orthorhombic N5Ti3V2 (Immm, no. 71), -0.5% uniaxial strain along [100]; DFT (PBEsol); volume: 8.9 Å³ per atom
monoclinic ordered CuIn0.5Al0.5O2 (C2/m, no. 12); DFT (PBEsol); volume: 11.7 Å³ per atom
monoclinic FeNiO2 (C2/m, no. 12), +2% biaxial strain in the (100) plane; DFT (PBE); volume: 9.7 Å³ per atom
rutile titania, -1.2% uniaxial strain along [001]; DFT (PBE); volume: 10.6 Å³ per atom [observed: unstrained TiO2 (P42/mnm): volume 10.41 Å³/atom (diffraction)]
Ba2HfPbO6 (P4/mmm), +3% biaxial strain in the (001) plane; DFT-LDA; volume: 15.4 Å³ per atom
tetragonal Ca2O6SiTi (P4/mmm, no. 123), P4/mmm order with 33% unlike pairs; rigid-ion Morse (force field); volume: 10.5 Å³ per atom [observed: Ca2O6SiTi (Fm-3m): volume 10.17 Å³/atom (diffraction)]
trigonal ordered ZnS0.75Se0.25 (P3m1, no. 156), at 1.5 GPa; Stillinger-Weber (force field); volume: 20.3 Å³ per atom
rhombohedral ordered ZnS0.5Se0.5 (R-3m, no. 166); PET-OMat-S (machine-learned potential); volume: 18.0 Å³ per atom
trigonal Co3Pt4Sn4 (P3m1, no. 156); DFT (PBEsol); volume: 16.0 Å³ per atom
Sn3S4Se2 (P3m1); PET-MAD-S 1.6+D3(BJ) (machine-learned potential); volume: 23.9 Å³ per atom
hexagonal molybdenum diboride (MoB2) (P6_3/mmc, no. 194), +0.75% uniaxial strain along [1-100]; PET-MAD-S 1.6 (machine-learned potential); volume: 9.2 Å³ per atom [observed: unstrained MoB2 (P6/mmm): volume 8.36 Å³/atom (diffraction)]
tetragonal O6TeW (P4mm, no. 99); PET-OMat-S (machine-learned potential) (remark: doubtful); volume: 14.1 Å³ per atom
rutile-type calcium dibromide, -2% uniaxial strain along [110]; DFT (PBE); volume: 34.2 Å³ per atom [observed: unstrained CaBr2 (Pnnm): volume 32.74 Å³/atom (diffraction)]
NiAs-type niobium(II) sulfide; DFT-LDA; volume: 14.8 Å³ per atom [observed: volume 15.42 Å³/atom (diffraction)]
rhombohedral ordered Sn0.8Ge0.2Se0.2Te0.8 (R3m, no. 160), +2.4% biaxial strain in the (0001) plane; PET-OMAD-S (machine-learned potential); volume: 29.4 Å³ per atom
trigonal ordered HgS0.5Se0.5 (P3m1, no. 156), -2.4% biaxial strain in the (0001) plane; Stillinger-Weber (force field); volume: 25.9 Å³ per atom
BaSrTi2O6 (I4mm); rigid-ion Morse (force field) (remark: doubtful); volume: 12.5 Å³ per atom
cubic perovskite lead metastannate (Pm-3m, no. 221); DFT (PBEsol); volume: 13.5 Å³ per atom [observed: PbSnO3 (Fd-3m): volume 15.39 Å³/atom (diffraction)]
rhombohedral BiInSeTe2 (R3m, no. 160); DFT-LDA; volume: 28.8 Å³ per atom
orthorhombic ordered Hf0.5Ti0.5O2 (Pmn2_1, no. 31), +2.25% biaxial strain in the (001) plane; DFT (PBEsol); volume: 18.7 Å³ per atom
trigonal AgCuSn2 (P-3m1, no. 164); DFT (PBE); volume: 21.6 Å³ per atom
rhombohedral CoGe4Ni (R-3m, no. 166), +1% uniaxial strain along [0001]; DFT (PBEsol); volume: 14.8 Å³ per atom
monoclinic C6Ta4TiW (C2/m, no. 12), -2.4% biaxial strain in the (100) plane; r2SCAN meta-GGA; volume: 10.5 Å³ per atom
orthorhombic Ba3O9Ti2Zr (Cmm2, no. 35); DFT (PBEsol); volume: 13.4 Å³ per atom